Crystal	Space group	Case	Functional	Result	expt.
CdIr5NiMgB2	#10	(001) face	DFT-r2SCAN	γ_surf 2.0 J/m2	-
TaCo4Ga3	Pmmn	(010) surface	DFT-r2SCAN	γ_surf 2.0 J/m2	-
ZnMgO2	#156	-	DFT-r2SCAN	density 4.28 g/cc; atomisation energy per atom 4.47 eV atom⁻¹	-
Zn3Se2S	#9	-	r2SCAN+rVV10	B_0 72 GPa	-
Li2O2	#189	-	DFT-HSE06	calculated electronic band gap 4.2 eV	Li2O2 (P63/mmc): optical gap 3.0 eV (powder, 295 K, UV/Vis diffuse reflectance)
tetra-auricupride (AuCu)	-	-	DFT-r2SCAN	G-modulus 28 GPa; modulus of elasticity in tension 80 GPa	AuCu (fcc, Fm-3m): Young's modulus 102.97 GPa (polycrystal)
Mo2Ta5C8	#139	-	DFT-r2SCAN	E_form -0.2 eV atom⁻¹	-
YLuO3	#194	-	DFT-r2SCAN	equilibrium crystal shape (ECS) elongation 1.43; equilibrium morphology flatness 1; proportion of the equilibrium particle surface occupied by the dominant facet type 53 %; mean specific surface energy of the Wulff polyhedron 1.27 J/m2; 5 nm particle formation energy -3.640 eV atom⁻¹; Wulff crystal sphericity 0.92	-
InGaTeO6	P321	(10-10) surface	DFT-r2SCAN	γ_surf 1.5 J/m2	-
BiAg24Pd11	#8	-	DFT-r2SCAN	volume per atom 17 A^3/atom	-
La2CCl2	#164	-	r2SCAN+rVV10	net spin moment 0.0 μB/atom	-
Cs5LaBi4Te10	C2/m	-	r2SCAN+rVV10	density 5.93 g/cc; decomposition energy (negative if stable) 3 meV atom⁻¹; atomisation energy per atom 3.11 eV atom⁻¹	-
NiTcSi14N32	P-1	-	DFT-r2SCAN	largest site-resolved magnetic moment 1.68 μB; magnetization 0.00 T; ferromagnetic stabilization energy relative to the lowest competing magnetic order -2 meV per magnetic atom	-
Zr6CsBCl14	#64	-	DFT-HSE06	calculated electronic band gap 1.8 eV	-
GaCoLa2O6	#148	-	r2SCAN+U	B_0 195 GPa	-
Cd3HgS4	#215	-	r2SCAN with spin-orbit coupling	r2SCAN valence-band split-off energy 0.006 eV; VBM spin splitting (r2SCAN) 5 meV; conduction-band-edge spin splitting calculated with r²SCAN 0.000 meV; linear spin-splitting coefficient at the conduction band minimum (r2SCAN) 0.00 eV Å; relative weight of the Rashba component in the r2SCAN conduction-band-edge spin texture 0.00 %	-